Calculated properties

Compound  Symmetry  Case  Functional  Remark  Result  experiment
epsilon-FeSi-type NiSi(001) slab  -  6.7 Å thin film  DFT (PBE)  doubtful: it includes the strain energy of another functional's geometry  E_surf 0.83 J/m²  -
SnO  Pmn21, no. 31  -  PET-OMAD-S+D3(BJ) (machine-learned potential)  -  atomic volume 16.5 Å³ per atom  SnO (P4/nmm): volume 17.46 Å³/atom (diffraction)